First-principles data

* monoclinic MgCd2TeO6 (space group P21/c): DFT-r2SCAN electron effective mass m* 0.27 m0
* orthorhombic PbHfO3 (space group Ima2): DFT-r2SCAN electron effective mass m* 0.38 m0
* tetragonal CaGeN2 (space group I-42d): DFT-r2SCAN electron effective mass m* 0.35 m0
* defect chalcopyrite CdGa2S4 (space group I-4): DFT-r2SCAN electron effective mass m* 0.25 m0; vs expt.: electron mass 0.19 m_e (single crystal, in the basal plane, 10 K, analysis of measured exciton spectra)
* trigonal GeMoAsTe2 (space group P-3m1): DFT-r2SCAN electron effective mass m* 0.83 m0
* CrSBr (space group P42/mmc): r²SCAN+rVV10 electron effective mass m* 0.26 m0
* MgIn2GeO6 (space group R3): DFT-r2SCAN electron effective mass m* 0.26 m0
* tetragonal Tl2ZnSe2 (space group P-4m2): r²SCAN+rVV10 electron effective mass m* 0.25 m0
* LiBa2AgAs2 (space group P-6m2): DFT-PBE electron effective mass m* 0.06 m0
* hexagonal CaCuP (space group P63/mmc): DFT-r2SCAN electron effective mass m* 0.81 m0
* monoclinic SrMg5As4 (space group P2/m): r²SCAN+rVV10, without spin-orbit coupling electron effective mass m* 0.38 m0
* cubic In5Cr3O12 (space group I213): DFT-r2SCAN electron effective mass m* 0.34 m0
* tetragonal Rb2SeCl4 (space group P4/mmm): r²SCAN+rVV10 electron effective mass m* 0.81 m0
* InSbSi2Te6 (space group R3): r²SCAN+rVV10 electron effective mass m* 0.34 m0
* rhombohedral In2TeSe2 (space group R3m): r²SCAN+rVV10 electron effective mass m* 0.13 m0
* cubic Cs2NiVBr6 (space group Fm-3m): r²SCAN+U+rVV10 electron effective mass m* 1.81 m0
* triclinic Cr2SeS2 (space group P-1): DFT-r2SCAN electron effective mass m* 1.19 m0
* orthorhombic AgZn2InTe4 (space group Pmn21): r²SCAN+rVV10 electron effective mass m* 0.11 m0
* AlSbO4 (space group Cmmm): DFT-r2SCAN electron effective mass m* 0.33 m0
* hexagonal Cs3Mn2GeCl9 (space group P63/mmc): r²SCAN+rVV10 electron effective mass m* 3.53 m0
* monoclinic Bi2CdS4 (space group C2/m): r²SCAN+D4 electron effective mass m* 0.32 m0
* cubic LiYPdSn (space group F-43m): r²SCAN+rVV10 electron effective mass m* 0.60 m0
* triclinic AgIn2Se3I (space group P1): r²SCAN+rVV10 electron effective mass m* 0.19 m0
* tetragonal LuAgSe2 (space group P-421m): DFT-r2SCAN electron effective mass m* 0.48 m0
* cubic BaTiO3 (space group Pm-3m): DFT-r2SCAN electron effective mass m* 0.72 m0; vs expt.: BaTiO3 (phase not stated): electron mass 10 m_e (smallest effective mass, slightly oxygen-deficient)
* rhombohedral Ca2AsI (space group R-3m): DFT-r2SCAN electron effective mass m* 0.45 m0
* MgCd2MnTe4 (space group I-42m): r²SCAN+rVV10 electron effective mass m* 0.24 m0
* orthorhombic LiCaFeAs2 (space group Cmc21): DFT-r2SCAN electron effective mass m* 1.51 m0
* hexagonal CsMnBr3 (space group P63/mmc): r²SCAN+U+rVV10 electron effective mass m* 3.78 m0
* orthorhombic LiCaBi (space group Pnma): DFT-r2SCAN electron effective mass m* 0.48 m0
* rhombohedral Li6AgBiO6 (space group R-3m): DFT-r2SCAN electron effective mass m* 0.39 m0
* monoclinic Ge2TeSe (space group P21/m): r²SCAN+rVV10 electron effective mass m* 0.25 m0